Relaxed structures from a DFT study of C on Ge's site in GeTe (R3m)

They can include metastable forms and reference structures, such as a clean host or a free molecule. Learned potentials proposed many of the starting structures, and made any amorphous part.

A periodic cell (CGe24Te25, charge +2), relaxed in r2SCAN+rVV10 with forces of up to 0.30 eV/Å left:
50
Lattice="0 0 -10.8076 10.4285 6.0209 -3.6025 0 -12.0418 -3.6025" pbc="T T T"
Ge 8.287 -4.901 -14.412
Ge 10.388 -1.203 -14.392
Te 0.142 -9.896 -13.233
Te 4.227 -9.597 -12.956
Te 2.105 -6.01 -12.966
Te 4.152 -2.425 -12.959
Te 6.269 1.203 -12.963
Te 10.369 -6.054 -12.899
Te 6.238 -6.041 -12.947
Te 8.323 -2.439 -12.903
Te 8.372 4.833 -12.888
Ge 2.083 -3.63 -11.017
Ge 6.399 3.695 -10.994
Ge 6.239 -3.638 -10.852
Ge 8.357 -0.016 -10.878
Ge 4.31 0.119 -10.909
Ge 4.099 -7.236 -10.798
Ge 10.276 -3.57 -10.814
Ge 10.33 3.607 -10.807
C 1.096 0.63 -10.706
Te 1.93 -0.953 -9.63
Te 0.024 -4.825 -9.383
Te 8.258 -4.844 -9.364
Te 6.279 -1.193 -9.362
Te 10.406 -1.211 -9.356
Te 2.042 -8.448 -9.279
Te 4.096 -4.785 -9.348
Te 8.316 2.402 -9.344
Ge 8.329 -2.4 -7.414
Ge 2.121 -6.014 -7.284
Ge 8.407 4.854 -7.346
Ge 6.323 -6.014 -7.207
Ge 4.151 -2.44 -7.19
Ge 6.21 1.149 -7.2
Ge 2.087 1.203 -7.212
Ge 10.399 1.199 -7.25
Te 4.177 -7.212 -5.762
Te 6.258 -3.582 -5.781
Te 10.362 3.554 -5.763
Te 2.051 -3.614 -5.695
Te 8.329 -0.078 -5.746
Te 4.135 -0.028 -5.678
Te 6.182 3.568 -5.646
Ge 4.38 2.528 -3.783
Ge 2.255 -8.368 -3.707
Ge 4.165 -4.799 -3.675
Ge 6.278 -1.178 -3.678
Ge 2.047 -1.355 -3.611
Ge 8.378 2.462 -3.605
Te 1.837 1.06 -1.836

A periodic cell (CGe24Te25), relaxed in r2SCAN+rVV10 with forces of up to 0.24 eV/Å left:
50
Lattice="0 0 -10.8076 10.4285 6.0209 -3.6025 0 -12.0418 -3.6025" pbc="T T T"
Ge 10.409 -1.266 -14.468
Ge 8.329 -4.834 -14.447
C 10.415 6.008 -13.947
Te 0.009 -9.938 -13.064
Te 2.086 -6.044 -12.951
Te 4.179 -2.398 -12.974
Te 8.346 -2.397 -12.954
Te 6.292 1.23 -12.969
Te 8.616 4.974 -12.992
Te 6.263 -6.026 -12.944
Ge 4.166 -7.214 -10.868
Ge 2.01 -3.603 -10.904
Ge 10.417 -3.588 -10.879
Ge 4.078 0.037 -10.92
Ge 6.289 -3.637 -10.829
Ge 8.288 -0.019 -10.844
Ge 6.272 3.618 -10.846
Ge 10.409 3.607 -10.846
Te 1.829 -1.053 -9.463
Te 2.1 -8.438 -9.352
Te 0.017 -4.844 -9.4
Te 4.19 2.418 -9.369
Te 4.186 -4.8 -9.347
Te 8.365 -4.811 -9.342
Te 6.237 -1.197 -9.346
Te 8.344 2.414 -9.34
Ge 2.103 -6.048 -7.257
Ge 6.306 -5.984 -7.314
Ge 8.316 -2.483 -7.303
Ge 4.109 -2.396 -7.261
Ge 6.264 1.191 -7.269
Ge 8.334 4.809 -7.254
Ge 2.082 1.192 -7.244
Ge 10.427 1.238 -7.229
Te 0.016 -7.227 -5.767
Te 4.213 -7.215 -5.764
Te 6.24 -3.591 -5.8
Te 6.286 3.626 -5.775
Te 2.098 -3.619 -5.75
Te 0.01 0.004 -5.747
Te 4.179 0.01 -5.746
Te 8.365 0.005 -5.747
Ge 2.072 -8.53 -3.715
Ge 2.103 -1.228 -3.675
Ge 6.247 -1.184 -3.654
Ge 4.142 2.387 -3.655
Ge 8.404 2.43 -3.709
Ge 4.131 -4.859 -3.643
Te 2.091 1.207 -2.175
Te 0.017 -2.398 -2.139

A periodic cell (CGe24Te25, charge +1, net moment 1 μB), relaxed in r2SCAN+rVV10 with forces of up to 0.19 eV/Å left:
50
Lattice="0 0 -10.8076 10.4285 6.0209 -3.6025 0 -12.0418 -3.6025" pbc="T T T"
Te 10.275 -3.962 -16.937
Ge 8.4 -4.84 -14.569
Ge 6.271 -1.273 -14.372
Ge 8.354 2.361 -14.38
Te 6.287 -6.068 -12.968
Te 8.435 -2.455 -12.974
Te 2.108 -6.124 -12.929
Te 4.179 -2.466 -12.924
Te 6.313 1.161 -12.923
Te 8.376 4.719 -12.796
Ge 4.291 -7.248 -10.984
Ge 6.327 3.643 -10.976
Ge 0.053 -7.279 -10.93
Ge 6.294 -3.639 -10.928
Ge 8.425 -0.056 -10.904
Ge 2.22 -3.7 -10.802
Ge 4.015 -0.074 -10.819
Te 8.623 -4.734 -9.604
Te 2.212 -8.447 -9.391
Te 4.331 -4.893 -9.375
Te 6.321 -1.301 -9.352
Te 4.153 2.333 -9.366
Te 0.084 -4.923 -9.349
Te 2.088 -1.295 -9.327
Te 8.381 2.37 -9.345
Ge 0.256 -9.554 -7.473
C 8.603 -4.08 -7.498
Ge 3.972 -2.365 -7.402
Ge 8.447 4.602 -7.351
Ge 0.001 -2.405 -7.266
Ge 2.187 1.173 -7.31
Ge 6.266 1.275 -7.307
Ge 2.13 -6.084 -7.246
Ge 7.018 -5.494 -7.216
Ge 7.732 -2.287 -7.141
Te 0.067 -7.298 -5.809
Te 2.093 -3.658 -5.769
Te 0.058 -0.016 -5.794
Te 4.18 0.009 -5.803
Te 6.373 3.59 -5.784
Te 8.393 -0.013 -5.748
Te 4.152 -7.333 -5.631
Te 6.062 -3.55 -5.486
Ge 2.188 -8.415 -3.805
Ge 0.066 -4.832 -3.708
Ge 2.106 -1.287 -3.705
Ge 4.118 -4.907 -3.606
Ge 4.156 2.344 -3.608
Te 0.068 -2.495 -2.18
Te 2.131 1.099 -2.154
